* CdPt6Sc (P4/mmm, no. 123): r2SCAN+SOC electronic DOS in a window of about ±0.2 eV centered on the Fermi energy 0.801 states/eV per atom
* ScAl6GaN8 (P3m1): DD-RSH-CAM theoretical min. direct gap 5.198 eV, median optical transition energy 10.70 eV
* C4H20Cl6Ir2O6 (P-1, no. 2): r2SCAN+D3(BJ) atomic volume 11.0 A^3/atom
* Cu8CoTi7 (Pmm2, no. 25): r2SCAN-L (remark: doubtful: it includes the strain energy of another functional's geometry) formation energy per atom -0.10 eV/atom
* C4H4N6Te5 (P2_1/c, no. 14): r2SCAN+D3(BJ) reciprocal of the direction-averaged inverse hole effective mass 2.016 mₑ
* SnAlFe14 (Cmmm, no. 65), under biaxial strain of -2% in the (010) plane: PBEsol magnetic moment 1.75 μ_B/atom
* AlCu4Ni2 (R3m, no. 160): PET-OMat-S (machine-learned potential) (remark: without LO-TO splitting) maximum zone-center phonon frequency (no LO-TO splitting) 346 1/cm
* K2CdSnCl6 (R3): HLE16 CBM effective mass 0.53 mₑ
* niobium trisulphide-I (P-1, no. 2), (001) plane strained biaxially by +1.6%, remaining dimensions unchanged: HSE06+D3 theoretical min. direct gap 1.449 eV, strain energy per atom 4.937 meV/atom, mean in-plane stress (negative in compression) 2.768 GPa; vs measured: unstrained NbS3 (type II, P21/m): band gap = 0.38 eV (Peierls (CDW) gap 2Δ, below the Peierls transition, resistivity)
* PdSrCl6 (R-3, no. 148): SevenNet-l3i5 (machine-learned potential) formation energy per atom -1.12 eV/atom
* Pb2Zn3Se3Te2 (R3m), at 1 GPa: GW (G0W0@r2SCAN) theoretical band gap 0.89 eV
* GaBa2Se (Cmcm, no. 63): PBEsol atomic volume 35.8 A^3/atom
* TiRh4Zn2Ge (P4/mmm): AM05 electronic DOS in a window of about ±0.2 eV centered on the Fermi energy 0.308 states/eV per atom
* HgZnMg4As4 (P3m1, no. 156), -3% axial strain in the [0001] direction: PBEsol atomic volume 20.3 A^3/atom
* Al4CoNi2 (P4/mmm, no. 123): MACE-MPA-0 (machine-learned potential) B0 142 GPa
* B2 MnNi (Pm-3m, no. 221), +2% axial strain in the [001] direction: HSE06 magnetic moment 2.50 μ_B/atom
* C11b Cr2Al (I4/mmm), at 6 GPa: HLE17 electronic DOS in a window of about ±0.2 eV centered on the Fermi energy 0.786 states/eV per atom, average band velocity magnitude at EF 2.943 10⁵ m/s
* AgNCO (Cmcm, no. 63), 4 GPa: HSE06+D3 atomic volume 13.5 A^3/atom
* La12Pb3Al (P4/mmm): HSE06 theoretical band gap 0.00 eV
* MgAu2F8 (I422): PBEsol atomic volume 13.3 A^3/atom; vs measured: MgAu2F8 (P21/c): volume = 14.02 Å³/atom (diffraction)
* Ag2SnSiTe4 (C2): PET-MAD-S 1.6 (machine-learned potential) atomic volume 33.9 A^3/atom
* K2Cs4SbP (P-6m2, no. 187), +2% axial strain in the [0001] direction: SCAN CBM effective mass 0.20 mₑ
* SnHgBeSe4 (I-4, no. 82): r²SCAN atomic volume 26.2 A^3/atom
* ZrAl2BaO6 (R32, no. 155): QSGW+BSE lowest direct exciton binding energy 0.567 eV, spectral position of the lowest-energy bright exciton 5.298 eV, refractive index at 589 nm including excitonic effects 2.054